1. TaVN2 (P3m1): DFT-PBEsol calculated energy gap 0.0 eV
2. Pb2HfZrO6 (P4/mmm), constrained to the Pb2HfTiO6 lattice: DFT-PBE calculated energy gap 2.3 eV
3. rock salt tungsten carbide: DFT-PBE electronic density of states near the Fermi level (within about 0.2 eV) 0.526 states/eV per atom
4. MoO3, sheet, +1.5% biaxial strain in its plane: PBE+SOC (remark: doubtful: the result may have an error that comes from the set-up or the analysis) average electron effective mass 0.80 m₀
5. NaCuH2Te2 (Pccm): WC volume per atom 24 Å³/atom
6. Hg4S2SeTe (P3m1): Stillinger-Weber (force field) lowest optical phonon frequency at Γ (imaginary shown as negative) 30.71 cm^-1
7. Cu3Mn3BiSb2 (P3m1): SevenNet-0 (machine-learned potential) lowest optical phonon frequency at Γ (imaginary shown as negative) 26.80 cm^-1
8. wurtzite mercury telluride (P63mc), under biaxial strain of +2.4% in the (11-20) plane: Stillinger-Weber (force field) E_strain 7.395 meV/atom, mean in-plane normal stress in the tension-positive convention 1.451 GPa
9. Ta2O5 (tantala) (Pmmn), uniaxial strain ε = +0.75% along [010]: DFT-PBE volume per atom 14 Å³/atom; vs observed: unstrained Ta2O5 (Pmmm): volume = 12.73 Å³/atom (diffraction)
10. 1T-HfSe2 (P-3m1), +3% biaxial strain in the (0001) plane, other dimensions held: CHGNet 0.3.0+D3(BJ) (machine-learned potential) (remark: without LO-TO splitting) ω_max(Γ) 184 cm^-1
11. Ag2TaNbO6 (R-3): HSE06@PBE calculated energy gap 3.4 eV
12. zinc blende cadmium telluride: DFT-PBEsol θD from the mean sound velocity 160.3 K; vs observed: Debye temperature = 158 K
13. Ba4Mg2P3Cl3 (C2/m): DFT-PBEsol density 3.540 g/cm^3, mean nearest-neighbour (NN) spacing 2.763 Å, lattice parameter along the a axis 18.42 Å, b-axis length 4.394 Å, c lattice constant 9.546 Å, cell angle beta (conventional cell) 104.5 °
14. MnFeAs2O6 (Cm), under biaxial strain of +1% in the (001) plane: DFT-PBE first-shell As bond distance (max.) 1.873 Å, lattice strain Δd/d0 of the (001) planes -1.863 %
15. SnGeTe2 (R-3m), +0.8% biaxial strain in the (0001) plane: DFT-PBEsol volume per atom 29 Å³/atom
16. LiMoSO (R3m), under 5 GPa pressure: DFT-PBEsol volume change -4.505 %